Calculated properties

formula; symmetry; system; functional; remark; result; lab value
PH4Br; P4/nmm; -; LDA; -; atomic volume 11.5 A^3/atom; -
ordered Hf2.5Ti0.5Rh4In; P2/m; biaxial ε∥ = +1.2%, (100) plane; r2SCAN; -; "D(E) averaged from about 0.4 eV below to about 0.4 eV above EF 0.642 states/eV per atom; E(ε) − E(0) 3.688 meV per atom; mean in-plane stress (negative in compression) 2.907 GPa"; -
Sn5GeN8; R-3m; -; PET-OMat-S (machine-learned potential); -; atomic volume 13.1 A^3/atom; -
CoFeAl; I4mm; -; LDA (VWN); -; magnetic moment per atom 1.00 μB/atom; -
PtAu3Cu2Al10; Amm2; -; EAM (force field); doubtful: it relaxed to a cell whose proportions differ from the given one's by over 8%; lowest zone-center optical phonon frequency (negative if imaginary) 46.85 cm-1; -
BaLaFe2O6; P4/mmm; -; r2SCAN; -; "unit cell dimension a 3.927 Å; c 7.797 Å; ρ 6.683 g/cc; mean distance to the closest neighbouring atom 2.108 Å"; -
C2H8ClN5O; P-1; -; LDA; -; hole effective mass (harmonic mean over directions) 3.639 m0; -
Ga2B4As3Sb3; P3m1; -; r2SCAN; -; electron effective mass m* 0.16 m0; -
MgCdZn4S6; P3m1; -; PBEsol; -; E_f -0.86 eV atom⁻¹; -
YRuPO; P4/nmm; biaxial ε∥ = -0.5%, (001) plane; HISS; -; D(E) averaged from about 0.2 eV below to about 0.2 eV above EF 0.177 states/eV per atom; -
Nb2Mo2AgCu3; P4mm; biaxial ε∥ = +1.6%, (001) plane; r2SCAN; -; "D(E) averaged from about 0.2 eV below to about 0.2 eV above EF 0.729 states/eV per atom; E(ε) − E(0) 6.905 meV per atom; mean in-plane stress (negative in compression) 4.741 GPa"; -
XeBr2; I4/mmm; -; HSE06+D3; -; "ρ 2.980 g/cc; mean distance to the closest neighbouring atom 2.721 Å; unit cell dimension a 5.854 Å; c 9.467 Å; average distance from the Br site to its first coordination shell 2.286 Å"; -
Pb2ZnS2Se; Cmc21; -; GLLB-SC; -; theoretical Eg 2.11 eV; -
CuH2OCl; Pmma; -; MACE-MPA-0+D3(BJ) (machine-learned potential); -; E_f -0.82 eV atom⁻¹; -
Ga2AlAs2Sb; P3m1; -; HSE06; -; theoretical Eg 0.31 eV; -
Ba5MgTe5S; Cm; -; r2SCAN; -; avg. NN distance at the Ba site (6 neighbors) 3.461 Å; -
ordered Bi2Se0.5S0.5Te2; C2/m; C2/m-ordered, unlike-pair fraction 100%; HSE06+D3; -; atomic volume 32.4 A^3/atom; -
Cu4AgAl5; P4/mmm; on the lattice of Cu4NiAl5; PBEsol; -; "mean distance to the closest neighbouring atom 2.522 Å; avg. NN distance at the Ag site (8 neighbors) 2.683 Å"; -
Ta2W3Mo2; R-3m; biaxial ε∥ = -1%, (0001) plane; r2SCAN; -; lattice strain Δd/d0 of the (0001) planes 1.202 %; -
CuGaTi2S6; R3; -; MACE-MPA-0 (machine-learned potential); -; E_f -0.87 eV atom⁻¹; -
1T-PtSe2; P-3m1; +1% uniaxial deformation along [11-20]; r²SCAN+D3(BJ); -; atomic volume 20.9 A^3/atom; unstrained PtSe2 (P-3m1): volume = 20.18 Å³/atom (diffraction)
tongbaite (Cr3C2); -; -; r2SCAN; -; "unit cell dimension a 5.439 Å; b lattice parameter 2.787 Å; c 11.38 Å; ρ 6.929 g/cc; mean distance to the closest neighbouring atom 2.002 Å; minimum first-shell distance around Cr 1.986 Å"; a = 5.53 Å (oP20, on the paper's own axes), density = 6.65 g/cm³ (tongbaite, single crystal, calculated from the unit cell)
Sc3BN4; Imm2; -; HLE17; -; theoretical lowest direct band-gap energy E_dir 2.237 eV; -
O; P42/mnm; -; r²SCAN+rVV10; -; theoretical Eg 1.75 eV; -